Calculated properties

DFT (PBEsol) predicts that InGa2BSb3P (space group Cm) has a volume per atom of 25 Å³/atom.
r2SCAN meta-GGA gives NiCu5 (space group P2/m) an electronic density of states near the Fermi level (within about 0.2 eV) of 0.412 states/eV per atom.
r2SCAN meta-GGA gives Rb2TeBr5Cl (space group I4) an electron band mass of 0.49 mₑ.
r2SCAN meta-GGA gives Pt3Cu2 (space group R-3m) (at 12 GPa) a volume change of -4.579 %.
DD-r2SCANH gives Li2S (space group Pnma) ((100) plane strained biaxially by -1.5%, remaining dimensions unchanged) a calculated E_g (direct) of 6.194 eV.
r2SCAN meta-GGA gives Cd3ZnTe3S (space group Pmm2) (+2% uniaxial strain parallel to [001]) a volume per atom of 31 Å³/atom.
HISS predicts that Al2B3N4Sb (space group Imm2) has a calculated energy band gap of 0.0 eV.
r2SCAN+D3(BJ) predicts that Na2LiTlI4 (space group Cmmm) has an average electronic part of the relative permittivity of 3.985 and an isotropically averaged refractive index n(λ → ∞) of 1.996.
HSE06 hybrid DFT gives Cd2HgSe3 (space group Cc) a calculated energy band gap of 0.9 eV.
DFT (PBEsol) gives InGa3P2As2 (space group R3m) a volume per atom of 23 Å³/atom.
ωB97X predicts that KTaO3 (space group Pm-3m) (+1% uniaxial strain parallel to [110]) has a calculated energy band gap of 8.5 eV. When unstrained KTaO3 (perovskite, Pm-3m) is measured, the band gap is 3.6 eV.
DFT (PBEsol) predicts that CdZn3S4 (space group R3m) (P = 0.5 GPa) has a calculated energy band gap of 1.5 eV. Experiment gives Cd0.25Zn0.75S (alloy, P63mc) a band gap of 3.2 eV (film, optical absorption).